Calculated properties

Fe2CoNiB2 in Cm; GGA-PBEsol; atomic volume 8.6 Å3/atom
tetragonal Ba2InTaO6 in P4/mmm; GGA-PBE; atomic volume 14.9 Å3/atom
orthorhombic Ag2PdO2 in Immm; r2SCAN meta-GGA; atomic volume 13.6 Å3/atom [experiment: volume 13.56 Å³/atom (diffraction)]
RbNbO3 in P4mm; SevenNet-l3i5+D3(BJ) (machine-learned potential); atomic volume 16.7 Å3/atom [experiment: RbNbO3 (P-1): volume 17.27 Å³/atom (diffraction)]